DFT results

rigid-ion Morse (force field) run on orthorhombic Ba2SrTi3O9 (Cmmm, #65), -2.25% axial strain in the [001] direction finished: volume per atom = 12.5 Å^3/atom
MACE-MPA-0+D3(BJ) (machine-learned potential) run on 4H-zinc sulphide, (0001) in-plane biaxial strain of -0.8% finished: volume per atom = 19.3 Å^3/atom; vs lab value: unstrained ZnS (4-layer polytype, P63mc): volume = 19.81 Å³/atom (diffraction)
DFT (PBE) run on monoclinic LiAg3Rh2O6 (C2/m, #12), +1.5% axial strain in the [001] direction finished: volume per atom = 12.8 Å^3/atom
DFT (PBE) run on lonsdaleite (C) (P63/mmc) finished: volume per atom = 5.7 Å^3/atom; vs lab value: volume = 5.66 Å³/atom (diffraction)